Calculated properties

GGA-PBE run on tetragonal HfSrO₃ in I4/mcm, #140 (remark: without LO-TO splitting) finished: highest optical phonon frequency at Γ = 803 cm⁻¹
GGA-PBE run on Zr9Mo4Co in P63/mmc finished: ΔHf = -0.13 eV per atom
HSE06@PBE run on SnSe₂, 2D slab finished: calculated band gap = 1.44 eV
GLLB-SC run on wurtzite CdS, under biaxial strain of +0.75% in the (0001) plane finished: calculated minimum direct band gap = 2.312 eV [experiment: unstrained CdS (P63mc): band gap = 2.4 eV (295 K)]
DFT-LDA run on Si in Pm-3m, #221, under biaxial strain of -2% in the (111) plane finished: V/N = 15.7 Å^3/atom [experiment: unstrained Si (Fd-3m): volume = 20.02 Å³/atom (298 K, diffraction)]
DFT-LDA run on ordered MoAs₀.₇₅P₀.₂₅ in C2, #5, (100) biaxial strain, ε∥ = +1%, ε⊥ = 0 finished: average nearest-neighbor distance = 2.486 Å, minimum distance from Mo to its nearest neighbors = 2.467 Å, maximum distance from Mo to its first-shell neighbors = 2.570 Å
GGA-PBE run on GaNi₅Y₅ in Cmcm, #63 finished: highest spin magnetic moment among all atomic sites = 0.000 μ_B
GGA-PBEsol run on VNb₃C₂N₂ in Cm, #8 finished: V/N = 10.4 Å^3/atom
r²SCAN run on InI in Cmcm, #63 finished: G_VRH = 8.60 GPa, aggregate Young's modulus Y (VRH) = 21.47 GPa
PBE+U run on Ho2VFeO6 in P21/c finished: lattice parameter along the a axis = 5.304 Å, unit-cell parameter b = 5.646 Å, length of lattice vector c = 9.318 Å, angle between the a and c axes of the conventional cell = 124.5 degrees
GGA-PBE run on AlPtMo₃Nb₃ in R3, #146, uniaxial [0001] strain of +2% finished: N(E) within ~0.2 eV of EF = 1.274 states/eV per atom, elastic strain energy = 3.714 meV atom⁻¹, uniaxial stress (tension positive) = 3.564 GPa
PBE0@PBE run on NaH₄BO₄ in P2₁/c, #14, at a pressure of 1 GPa finished: calculated band gap = 7.90 eV